Calculated properties

TaAlCa2O6 (Fm-3m) / PBEsol (remark: without LO-TO splitting) / highest Γ-point phonon frequency: 910 cm⁻¹
ordered Sc0.5Al0.5BN2 (Pm) / PBEsol (remark: without LO-TO splitting) / highest Γ-point phonon frequency: 1062 cm⁻¹
ordered NaIn0.5Ga0.5Se2 (I-4), at 1.5 GPa / LDA (remark: doubtful: it relaxed to a cell whose proportions differ from the given one's by over 8%; without LO-TO splitting) / highest Γ-point phonon frequency: 271 cm⁻¹
r-boron nitride (R3m), +2% biaxial strain in the (0001) plane / LDA (remark: without LO-TO splitting) / highest Γ-point phonon frequency: 1305 cm⁻¹; vs observed: unstrained BN (rhombohedral, ABC stacking, R3m): highest zone-centre phonon 1366 cm⁻¹ (powder, Raman spectroscopy)
SrSi4O9 (C2) / PBEsol (remark: without LO-TO splitting) / highest Γ-point phonon frequency: 1014 cm⁻¹
ordered Sn0.125Ge0.625Si0.25 (Cmm2), +4.5% biaxial strain in the (001) plane / PET-OMat-S (machine-learned potential) (remark: without LO-TO splitting) / highest Γ-point phonon frequency: 338 cm⁻¹
InYS2 (R-3m) / SevenNet-l3i5 (machine-learned potential) (remark: without LO-TO splitting) / highest Γ-point phonon frequency: 234 cm⁻¹
AuSrAs (P6_3/mmc) / PBEsol (remark: doubtful: differences from other cells or methods may come from unequal k-meshes, smearings or other settings; without LO-TO splitting) / highest Γ-point phonon frequency: 170 cm⁻¹
RhPt2Cu (Pmmm) / HSE06 (remark: without LO-TO splitting) / highest Γ-point phonon frequency: 217 cm⁻¹
VZr2B4 (Immm), +1.2% biaxial strain in the (001) plane / PBEsol (remark: without LO-TO splitting) / highest Γ-point phonon frequency: 887 cm⁻¹
VMgO3 (Cmcm), -2% uniaxial strain along [001] / PBEsol (remark: without LO-TO splitting) / highest Γ-point phonon frequency: 979 cm⁻¹
CaLaPd6Au4 (Immm) / PBEsol (remark: without LO-TO splitting) / highest Γ-point phonon frequency: 252 cm⁻¹
Zr4Hf2B3C (C2) / r2SCAN (remark: without LO-TO splitting) / highest Γ-point phonon frequency: 586 cm⁻¹
gallium nitride (GaN) (R3m), +0.8% biaxial strain in the (0001) plane / r2SCAN (remark: without LO-TO splitting) / highest Γ-point phonon frequency: 717 cm⁻¹; vs observed: unstrained GaN (F-43m): highest zone-centre phonon 552 cm⁻¹
MoCu2Br6 (R-3), -1.2% biaxial strain in the (0001) plane / r²SCAN+D3(BJ) (remark: without LO-TO splitting) / highest Γ-point phonon frequency: 228 cm⁻¹
Nb3Ta2Ge (R-3m) / MACE-MPA-0 (machine-learned potential) (remark: without LO-TO splitting) / highest Γ-point phonon frequency: 267 cm⁻¹